Calculated properties

PbHgSTe (space group P3m1) / GGA-PBE / volume: 36 Å³ per atom
Al3NPAs (space group P3m1) / PET-OMat-S+D3(BJ) (machine-learned potential) / volume: 17 Å³ per atom
AlB5Sb6 (space group Amm2) / PBE+D3(BJ) / volume: 23 Å³ per atom
L12 Pt3In / GGA-PBEsol / volume: 16 Å³ per atom [observed: volume 15.86 Å³/atom (diffraction)]